Calculated properties

At the PBEsol+D3 level, CaS3 (#41) (remark: without LO-TO splitting) shows a top optical phonon of 478 cm-1.
At the r2SCAN level, Ir4Bi4Se3S (R3) (remark: without LO-TO splitting) shows a top optical phonon of 304 cm-1.
At the HSE06 level, PtNi2Ga (#119) (remark: doubtful; without LO-TO splitting) shows a top optical phonon of 244 cm-1.
According to GFN1-xTB (tight binding), α-Bi2Se3 (uniaxially strained by -4.5% along [0001]) (remark: without LO-TO splitting) has a top optical phonon of 204 cm-1. In the lab, Bi2Se3 (R-3m) shows a highest zone-centre phonon of 178 cm⁻¹ (at 4 K, by Raman scattering, on a single crystal).
At the PET-OMAD-S (machine-learned potential) level, ZrGe2CuN (#123) (remark: without LO-TO splitting) shows a top optical phonon of 552 cm-1.
At the HSE06 level, SrMn2C2 (#139) (remark: without LO-TO splitting) shows a top optical phonon of 549 cm-1.
According to PET-OMAD-S+D3(BJ) (machine-learned potential), PbSi7C8 (#115) (remark: without LO-TO splitting) has a top optical phonon of 886 cm-1.
At the r2SCAN level, AlGe2Sb (#122) (+1.6% biaxial strain parallel to (001)) (remark: without LO-TO splitting) shows a top optical phonon of 357 cm-1.
According to PBEsol, KPbSeI (#160) (remark: without LO-TO splitting) has a top optical phonon of 137 cm-1.
According to PET-MAD-S 1.6+D3(BJ) (machine-learned potential), CaAlAsO (P63mc) (remark: without LO-TO splitting) has a top optical phonon of 808 cm-1.
According to SevenNet-l3i5 (machine-learned potential), TaNbAsP (Pc) (+1% biaxial strain in the (010) plane) (remark: without LO-TO splitting) has a top optical phonon of 346 cm-1.
At the MACE-MPA-0 (machine-learned potential) level, EuLaPt2Zn2 (#164) (remark: without LO-TO splitting) shows a top optical phonon of 175 cm-1.
At the PBEsol level, LiYS2 (#122) (remark: without LO-TO splitting) shows a top optical phonon of 329 cm-1.
At the PBEsol level, TlHfS2Cl (P21/m) (+3% uniaxial strain along [010], other dimensions held) (remark: without LO-TO splitting) shows a top optical phonon of 322 cm-1.
At the r2SCAN level, ordered AlP0.8As0.2 (#119) (at a pressure of 1 GPa) (remark: without LO-TO splitting) shows a top optical phonon of 485 cm-1.
According to HSEsol, CaPtNiGa2 (#119) (remark: without LO-TO splitting) has a top optical phonon of 248 cm-1.
According to PBEsol, MgHf3N4 (#221) (shear strain of +2.4% between the [001] and [110] directions) (remark: without LO-TO splitting) has a top optical phonon of 547 cm-1.
According to PET-OMAD-S+D3(BJ) (machine-learned potential), Bi3S3O2 (#139) (remark: without LO-TO splitting) has a top optical phonon of 527 cm-1.
At the r2SCAN+D4 level, alpha-B (#166) (+2.4% biaxial strain parallel to (0001)) (remark: without LO-TO splitting) shows a top optical phonon of 1170 cm-1.
At the HSE06 level, Cd3HgZn2Te6 (#8) (+3% biaxial strain parallel to (100)) (remark: without LO-TO splitting) shows a top optical phonon of 167 cm-1.
According to PBEsol, CaBeGe (#216) (remark: without LO-TO splitting) has a top optical phonon of 317 cm-1.
According to PET-MAD-S 1.6 (machine-learned potential), Pb4Cd2Se5Te (#164) (+0.75% biaxial strain parallel to (0001)) (remark: without LO-TO splitting) has a top optical phonon of 152 cm-1.
According to LDA, CaS2 (#71) (remark: doubtful: differences from other cells or methods may come from unequal k-meshes, smearings or other settings; without LO-TO splitting) has a top optical phonon of 392 cm-1.
According to r2SCAN, Ga7P5Sb2 (#160) (remark: without LO-TO splitting) has a top optical phonon of 380 cm-1.